Computed values

| Formula | Space group | Case | Method | Result | experiment |
|---|---|---|---|---|---|
| cubic BiMg3 | Pm-3m | (111) surface plane, thickness t = 15.8 Å | PBEsol | surface energy γ 0.53 J/m^2 | - |
| orthorhombic Al4CuW | Cmme | (110) surface plane, thickness t = 4.5 Å | PBEsol | work function 4.37 eV | - |
| Mg3Zn2O5 | C2/m | neutral Mg vacancy (site 2 of 2), 30-atom cell | rSCAN | highest spin moment of any atom 0.185 μB | - |
| MoSTe | R3m | sheet, 2 layers | r2SCAN+D3(BJ) | cleavage energy Ecl 0.64 J/m^2 | - |
| orthorhombic zirconium diphosphide | Pnma | (010) surface plane, thickness t = 7.0 Å | PBEsol | work function 4.46 eV | - |
| rock-salt yttrium monoantimonide | - | (001) surface plane, thickness t = 15.3 Å | PBE | density of electronic states g(E) within roughly 0.2 eV on either side of the Fermi level 0.125 states/eV per atom | - |
| rhombohedral Ta3HfC4 | R-3m | neutral H at an interstitial site (H_i), +3% biaxial strain in the (111) plane, 32-atom supercell | PBE | density of electronic states g(E) within roughly 0.4 eV on either side of the Fermi level 0.313 states/eV per atom | - |
| monoclinic ordered GeS0.5Se0.5 | P21/m | two-dimensional (2D) nanosheet, thickness of 2 layers | PBE0@PBE | ionization energy 5.25 eV | GeS0.5Se0.5 (alloy, Pnma): ionisation energy = 5.6 eV (XPS) |